Formula, Symmetry, Case, Functional, K_0 [GPa], experiment
trigonal Zr2TaC2N, P-3m1, -, DFT-PBEsol, 280, -
cubic PbGe, F-43m, -, DFT-PBEsol, 42, -
trigonal B2AlN3, P3m1, -, PET-OMAD-S (machine-learned potential), 282, -
rhombohedral AlCu, R-3m, -, DFT-PBEsol, 120, -
cubic Na4H3Cl, Pm-3m, -, DFT (LDA), 28, -
tiemannite (HgSe), -, under an applied pressure of 4 GPa, DFT-PBEsol, 71, "HgSe (zinc blende, F-43m): bulk modulus 51.6 GPa (high-pressure elastic constant measurement)"
trigonal BeMgZnTe3, P3m1, -, DFT-PBE, 43, -
ε-TiH2, -, -, PET-OMAD-S (machine-learned potential), 139, "bulk modulus 142 GPa (powder, synchrotron X-ray diffraction to 90 GPa)"